DFT results

According to DFT-HSE06, NbPdSi (space group Pnma) (+2.4% biaxial strain in the (010) plane, other dimensions held) has a density of states within about 0.4 eV of the Fermi energy of 0.436 states/eV per atom, an energy relative to the unstrained structure of 22.25 meV/atom and a direction-averaged in-plane stress σip (positive for tension) of 9.383 GPa.
According to DFT-r2SCAN, Al2As3B4PSb2 (space group Cm) (+1.5% uniaxial strain along [010]) has a hole eff. mass (directional harmonic avg.) of 0.253 m0, an energy relative to the unstrained structure of 2.243 meV/atom and a longitudinal stress in uniaxial tension (+) or compression (−) of 2.646 GPa.
At the rev-vdW-DF2 level, Pt2Se8SnZr (space group P1) (-2% biaxial strain in the (001) plane) shows a cell volume per atom of 23.1 Å3/atom.
According to DFT-PBEsol, BRh4Sc2Zn2 (space group I4/mmm) has a lowest optical phonon frequency at Γ (imaginary shown as negative) of 99.62 cm-1.
According to DFT-r2SCAN, alpha-CTa2 (at 2.5 GPa) has a relative change in volume ΔV/V0 of -0.888 %.
At the DFT-HSE06 level, La2MnO4 (space group I4/mmm) shows a highest spin moment of any atom of 4.208 μB.
At the vdW-DF2 level, AuCrPPt4 (space group P4/mmm) shows a density of states within about 0.2 eV of the Fermi energy of 0.681 states/eV per atom, a spin polarisation of the electronic states near the Fermi level of 63.62 % and a highest spin moment of any atom of 3.387 μB.
According to PET-OMAD-S (machine-learned potential), BiPbRb (space group P63mc) (+3% biaxial strain in the (11-20) plane) has an energy relative to the unstrained structure of 5.615 meV/atom and a direction-averaged in-plane stress σip (positive for tension) of 0.765 GPa.
According to r2SCAN+rVV10, ordered W0.5Mo0.5AsBr (space group P3m1) (+1% biaxial strain in the (0001) plane) has an energy relative to the unstrained structure of 2.318 meV/atom and a direction-averaged in-plane stress σip (positive for tension) of 1.859 GPa.
According to DFT-PBEsol, Hf4CrC2Te (space group P-6m2) (on the lattice of Hf4AlC2Te) has a mean nearest-neighbour distance of 2.449 Å and a mean bond length between the Cr site and its 12 nearest neighbours of 3.138 Å.
When C9H6CrO3 (P21/m) at ambient pressure is measured, the volume is 11.10 Å³/atom (100 K, diffraction). At the rVV10 level, C9H6CrO3 (space group P21/m) (at 2 GPa) (remark: doubtful: the cell isn't fully relaxed) shows a cell volume per atom of 9.7 Å3/atom.
At the DFT-r2SCAN level, Cu2GaNi3 (space group Cmmm) shows a density of states within about 0.2 eV of the Fermi energy of 0.536 states/eV per atom.
According to DSH, C10H12O8 (space group P-1) (at 4.5 GPa) has a theoretical minimum vertical band gap of 6.704 eV.
At the DFT-PBEsol level, ordered Sc0.2Al0.4Ga0.4N (space group Imm2) (remark: without LO-TO splitting) shows a highest Γ-point phonon frequency of 778 cm-1.
At the DFT-PBEsol level, Re2V2W (space group R-3m) shows a density of states within about 0.2 eV of the Fermi energy of 0.548 states/eV per atom, a G_VRH of 149.1 GPa, a VRH-averaged elastic modulus E of 385.2 GPa, a C11 of 496.3 GPa, a C12 of 208.5 GPa and a C13 of 213.6 GPa.
According to SevenNet-l3i5 (machine-learned potential), C4Si3V (space group R3m) has a cell volume per atom of 10.7 Å3/atom.
At the PBEsol+DMFT level, CrGa2O8Te (space group Cmmm) (on the lattice of In2CrTeO8) shows a largest paramagnetic-state d-shell local moment at long times of 2.123 μB and an instantaneous d-shell moment (maximum over sites) of 2.445 μB.
According to PET-OMat-S (machine-learned potential), Cr5TiTl2 (space group P-4m2) has a ΔHf of 0.53 eV per atom.
According to DFT-r2SCAN, In3NaSb2Te2 (space group P-4m2) has a cell volume per atom of 36.9 Å3/atom.
According to HSE06+D3(BJ), C8H6BrN3O2 (space group P-1) (+1.2% biaxial strain in the (001) plane) has a theoretical minimum vertical band gap of 3.996 eV.
According to DFT-HSE06, LaNiBi (space group P63/mmc) has a theoretical Eg of 0.00 eV.
At the GAM level, As4B3Ga3Sb2 (space group P3m1) (-3.6% biaxial strain in the (0001) plane, other dimensions held) shows an energy relative to the unstrained structure of 28.93 meV/atom and a direction-averaged in-plane stress σip (positive for tension) of -6.463 GPa.
According to DFT (LDA), NbRe2S2Se4 (space group P3m1) has a theoretical Eg of 0.00 eV.
According to DFT-r2SCAN, As2Ca2O7 (space group P-1) has a ΔHf of -2.30 eV per atom.